Simulation summary

Ir2Si [Pnma], compare: mixture
functional: LDA against the same mixture
formation energy with respect to competing phases (LDA): 37 meV/atom

GaSb doped to 10^18.2 cm⁻³ with zinc, grown at 400 °C in 10^−3 bar of hydrogen with the anion chemical potential a fraction 0.6 of the way from the anion-poor to the anion-rich limit, and subsequently annealed at 350 °C
functional: VASP (PBEsol with hybrid band edges)
log10 of the hole concentration in cm⁻³: 18.20
log10 of the compensating charge density in e/cm³: 12.55
log10 dopant solubility [cm^-3]: 20.01
chemical-potential supersaturation: -0.563 eV

Ni2Lu2I [P6_3/mmc]
functional: r²SCAN+rVV10, with faces that a learned potential relaxed and DFT didn't
formation energy of a 5 nm nanoparticle from MLIP-relaxed slabs (no DFT relaxation): -0.519 eV/atom

Pb2GaPt5Cs [P4/mmm]
functional: r²SCAN+rVV10
total magnetic moment per atom: 0.00 μB/atom

Al2RuNi [Fm-3m]
functional: r2SCAN meta-GGA
calculated density: 7.11 g/cm3
ΔE vs. competing phases: 45 meV/atom
cohesive energy (E_coh): 5.27 eV/atom
density of states at the Fermi level: 0.40 per eV per atom

Pd4SrLi(010) [Cmmm], another cut
functional: DFT-LDA
E_surf: 1.35 J/m²

BeCu2Mn [P4/mmm]
functional: r2SCAN meta-GGA
calculated density: 7.03 g/cm3
cohesive energy (E_coh): 3.78 eV/atom
density of states at the Fermi level: 0.292 per eV per atom

Th5O8Te2 [I4/mmm]
functional: r²SCAN+rVV10
heat of formation: -3.72 eV/atom

KNdBe4P4 [P-3m1]
functional: r2SCAN meta-GGA
remark: 4f moments left out
total magnetic moment per atom: 0.00 μB/atom

TiC on 2.1 nm HfO2 and 0.7 nm SiO2, oxygen plane with 3 vacant, contact plane with 4 vacant, second plane with 3 N and 1 O
functional: our DFT code (r²SCAN)
threshold voltage Vth: -0.386 V
log10 of the gate leakage J_leak: -2.11 A/cm²
sheet carrier concentration in the channel: 17.0 10¹²/cm²
effective workfunction: 3.82 eV

HfGeTe [P4/nmm]
functional: r²SCAN+rVV10
mean atomic volume: 21.1 Å3/atom
expt.: volume = 21.22 Å³/atom (diffraction)

IrBa(001) [P4/nmm]
functional: DFT (PBE)
remark: perhaps lowered by a distortion
E_surf: 0.28 J/m²

Li4TeI2 [R-3m]
functional: r²SCAN+rVV10
mean atomic volume: 28.0 Å3/atom

NaCuSe [P63/mmc]
functional: r2SCAN meta-GGA
calculated density: 4.60 g/cm3
ΔE vs. competing phases: 25 meV/atom
cohesive energy (E_coh): 3.23 eV/atom

Rh3TeS [R3]
functional: r2SCAN meta-GGA
mean atomic volume: 17.6 Å3/atom

BeCsBN2(100) [Pmc2_1]
functional: r²SCAN+rVV10
workfunction: 1.48 eV